Computed values

| Crystal | Space group | Functional | V/N [Å³/atom] | experiment |
|---|---|---|---|---|
| KBa2NpO5 | Immm, #71 | r²SCAN | 20 | - |
| LaGaGe | P3m1, #156 | r²SCAN | 24 | - |
| NbCo4Ga | F-43m, #216 | r²SCAN | 12 | - |
| Ti3Co2Pd2As4 | Pm, #6 | r²SCAN | 16 | - |
| Sm2InGe2 | P4/mbm | r²SCAN | 24 | volume 23.23 Å³/atom (120 K, diffraction) |
| MoSi2-type Au2Al | - | r²SCAN | 16 | - |
| LaCu3S3 | P-31m, #162 | r²SCAN | 19 | - |
| In2CrNpO8 | Cmmm | r²SCAN | 12 | - |